Within DFT (LDA), Ge2As2Te5 (P-3m1) (-2% biaxial strain in the (0001) plane) is found to have a mean atomic volume of 26 Å³/atom.
Within DFT-PBE, orthorhombic B2CoFe (Amm2) is found to have a mean atomic volume of 8 Å³/atom.
tetragonal Fe2O6SrZr (P4/mmm) was studied in rigid-ion Morse (force field), where its mean atomic volume equals 11 Å³/atom.
monoclinic Cd6S5Se (C2/m) was studied in CHGNet 0.3.0 (machine-learned potential), where its mean atomic volume equals 21 Å³/atom.
As measured, BN (F-43m) has a volume of 5.91 Å³/atom (diffraction). rock-salt BN was studied in DFT-PBE, where its mean atomic volume equals 5 Å³/atom.
monoclinic Ba2BiO6Ta (C2/m) was studied in DFT-PBEsol, where its mean atomic volume equals 16 Å³/atom.
monoclinic CoI2 (C2/m) was studied in vdW-DF-C09 (remark: doubtful), where its mean atomic volume equals 26 Å³/atom.
cubic ordered Al0.25In0.75As (P-43m) was studied in DFT-r2SCAN, where its mean atomic volume equals 27 Å³/atom.
Within GFN1-xTB (tight binding), CuAu-ordered GaP0.5As0.5 is found to have a mean atomic volume of 23 Å³/atom.
Within MEAM (force field), trigonal CoFeNi (P3m1) (+1% uniaxial strain along [0001]) is found to have a mean atomic volume of 11 Å³/atom.
When AsO4Y (I41/amd) is measured, the volume is 12.40 Å³/atom (diffraction). Within DFT-PBE, zircon-type AsO4Y is found to have a mean atomic volume of 14 Å³/atom.
orthorhombic ordered W0.5Mo0.5O2 (Cmmm) was studied in RPBE, where its mean atomic volume equals 11 Å³/atom.
Within DFT (LDA), parkerite-type Bi2Pd3Se2 (-1% biaxial strain in the (100) plane) is found to have a mean atomic volume of 21 Å³/atom.
tetragonal FO2Ta (P42/mmc) (-0.8% biaxial strain in the (100) plane) was studied in DFT-PBEsol, where its mean atomic volume equals 15 Å³/atom.
Within DFT-PBEsol, tetragonal B2CrMo (I-4m2) is found to have a mean atomic volume of 9 Å³/atom.
In the lab, unstrained K2S3 (Cmc21) shows a volume of 27.08 Å³/atom (diffraction). Within DFT-PBEsol, K2S3 (Cmc21) (-1.5% biaxial strain in the (001) plane) is found to have a mean atomic volume of 26 Å³/atom.
Within PET-OMat-S+D3(BJ) (machine-learned potential), rhombohedral AlIn2N5Sc2 (R3m) (+1.6% biaxial strain in the (0001) plane) is found to have a mean atomic volume of 11 Å³/atom.
When CCaO3 (Pnma) is measured, the volume is 11.35 Å³/atom (diffraction). Within PET-OMAD-S (machine-learned potential), orthorhombic CCaO3 (Pnma) is found to have a mean atomic volume of 12 Å³/atom.
orthorhombic SeTe2Zn3 (Imm2) was studied in DFT-PBEsol, where its mean atomic volume equals 26 Å³/atom.
Within MACE-MPA-0+D3(BJ) (machine-learned potential), double perovskite CrFeLa2O6 (R-3) (-1.5% uniaxial strain along [1-100]) is found to have a mean atomic volume of 12 Å³/atom.
Within PET-OMat-S (machine-learned potential), trigonal IrNi2PtSi2 (P3m1) is found to have a mean atomic volume of 13 Å³/atom.
cubic AlGa6InSb8 (F-43m) (+3% biaxial strain in the (110) plane) was studied in DFT-r2SCAN, where its mean atomic volume equals 31 Å³/atom.
Measurements on MnHg (Pm-3m) find a volume of 18.21 Å³/atom (diffraction). Within DFT-PBE, CsCl-type MnHg (Pm-3m) is found to have a mean atomic volume of 18 Å³/atom.
Within DFT-PBEsol, monoclinic Se4Ti3 (C2/m) is found to have a mean atomic volume of 19 Å³/atom.